DFT results

Task: estimate the HISS result for the (110) facet of ordered Sr0.75Ca0.25S (P4/mmm) (8.8 Å thick film).
Answer: CBM depth below vacuum 1.48 eV

Task: estimate the rVV10 result for a nanosheet of AlCuTe2 (Pm) (2 ML).
Answer: CBM depth below vacuum 3.69 eV

Task: estimate the DFT-LDA result for the (11-20) facet of PbTe (P63/mmc) (9.0 Å thick film).
Answer: CBM depth below vacuum 3.93 eV
In experiments on PbTe (Fm-3m), the electron affinity is 4.6 eV (photoemission).

Q: What does DFT (r2SCAN) give for zinc on the aluminum site (6-fold site) in a sheet of Al2S3 (sublattice concentration 1/8) (remark: doubtful)?
A: The CBM depth below vacuum is 6.70 eV.

Q: What does DFT (r2SCAN) give for the (100) surface of Si2CGe (Fmm2) (5.2 Å film)?
A: The CBM depth below vacuum is 4.78 eV.

Task: estimate the hybrid DFT (HSE06) result for the (100) facet of Al2AsIn3Sb4 (C2) (14.9 Å thick film).
Answer: CBM depth below vacuum 3.84 eV

Q: What does r2SCAN+rVV10 give for the (110) facet of PbSSnTe (P21/m) (11.0 Å thick film)?
A: The CBM depth below vacuum is 3.44 eV.

Q: What does EV93 give for the (101) facet of BaSe2Zn (P42/m) (8.5 Å thick film)?
A: The CBM depth below vacuum is 2.74 eV.

Task: estimate the HISS+SOC result for the (100) facet of AgLaSe3Sr (P21/m) (15.3 Å thick film).
Answer: CBM depth below vacuum 3.77 eV

Task: estimate the DFT (PBEsol) result for the (100) facet of Cl2CuLi4N (Immm) (7.2 Å thick film).
Answer: CBM depth below vacuum 2.94 eV

Task: estimate the rev-vdW-DF2 result for a nanosheet of AlGaSe3 (C2/m) (1 monolayer).
Answer: CBM depth below vacuum 4.57 eV

Task: estimate the r2SCAN+rVV10 result for a sheet of SnS2 (R-3m) (3 layers).
Answer: CBM depth below vacuum 5.23 eV
Experimentally, SnS2 (P-3m1) has an electron affinity of 4.16 eV (single crystal, 300 K, slight surface contamination, possible band bending, XPS and IPES).